With HSE, we obtain for BaAs2O6 (space group C2/c) a calculated band gap of 5.00 eV.
Calculations on B$_3$Fe$_5$ (space group I4/mcm) (pH: 7) with a Pourbaix diagram (r2SCAN, with tabulated energies of ions and oxides) yield a driving force to decompose in water at pH 7 and 0 V of 1.19 eV per atom, a share of its atoms other than O and H that dissolve or leave as gas at pH 7 and 0 V of 100 % and a volume of the solids with oxygen that it turns into at pH 7 and 0 V, over its own of 0.0.
With r²SCAN, we obtain for Ca4Zr3V8MoO32 (space group I-42m) (no spin) a volume of 12.4 Å³/atom.
With r²SCAN, we obtain for the (001) surface of HfCu2 (space group I4/mmm) a surface energy of 2.05 J/m2.